DFT results

According to PET-MAD-S 1.6 (machine-learned potential), SnSi<sub>5</sub> (space group P3m1, no. 156) (+3.6% [0001]/[11-20] shear strain) (remark: without LO-TO splitting) has a top optical phonon of 493 cm⁻¹.
According to PBE, KCrSe<sub>2</sub> (space group R-3m, no. 166) has a theoretical band gap of 0.9 eV.
At the PW91 level, zinc-blende GaN (space group F-43m, no. 216) (under biaxial strain of +1.2% in the (110) plane) shows a volume of 12 Å³ per atom. Experimentally, unstrained GaN (P63mc) has a volume of 11.52 Å³/atom (diffraction).
According to PBE, TaNbN<sub>2</sub> (space group C2, no. 5) (ε = -3.6% along [100], all other strain components zero) (remark: doubtful) has a mean electron mass of 0.47 electron masses.